Formula & Symmetry & Case & Theory & Volume [Å^3/atom] & observed \\
\hline
rhombohedral LiMn$_{3}$Fe$_{2}$O$_{8}$ & R3m & at 3 GPa & DFT (PBEsol) & 9.3 & - \\
tetragonal MnFeNi$_{6}$ & P4/mmm & - & MEAM (force field) & 11.3 & - \\
PtCu5 & C2/m & -0.5% uniaxial strain along [001] & DFT (PBEsol) & 12.1 & - \\
α-SnO & P4/nmm & - & DFT-LDA & 17.0 & volume 17.48 Å³/atom (diffraction) \\
fluorite CdF$_{2}$ & Fm$\bar{3}$m & -4.5% uniaxial strain along [110] & PET-OMat-S (machine-learned potential) & 13.7 & unstrained CdF2 (Fm-3m): volume 13.03 Å³/atom (diffraction) \\
trigonal MgHg$_{2}$SeTe$_{2}$ & P3m1 & - & PET-OMAD-S+D3(BJ) (machine-learned potential) & 30.9 & - \\
rhombohedral Mo$_{6}$SbSe$_{8}$ & R$\bar{3}$ & - & DFT (PBE) & 21.4 & - \\
tetragonal BaSrRu$_{2}$O$_{6}$ & P4/mmm & - & SevenNet-l3i5 (machine-learned potential) & 13.0 & - \\
In2AsSb & R-3m & - & DFT (PBE) & 26.4 & - \\
LiBiTe2 & R3m & - & DFT (PBEsol) & 36.3 & - \\
tetragonal LiAlSn$_{2}$P$_{4}$ & I$\bar{4}$ & at 3 GPa & PBE+D3(BJ) & 21.7 & - \\
monoclinic Ag$_{2}$CuSn & P2$_{1}$/m & -2.25% biaxial strain in the (010) plane & MACE-MPA-0 (machine-learned potential) & 17.5 & - \\
rhombohedral Ga$_{4}$AsSb$_{3}$ & R3m & +1.5% biaxial strain in the (0001) plane & PBE+D3(BJ) & 28.2 & - \\
rock-salt GeS & Fm-3m & - & MS2 & 19.5 & GeS (Pnma): volume 20.54 Å³/atom (diffraction) \\
hexagonal Co$_{2}$MoVP$_{4}$ & P$\bar{6}$m2 & +3% uniaxial strain along [0001] & DFT-LDA & 12.5 & - \\
perovskite GdNiO$_{3}$ & Pnma & - & PBE+U & 11.3 & - \\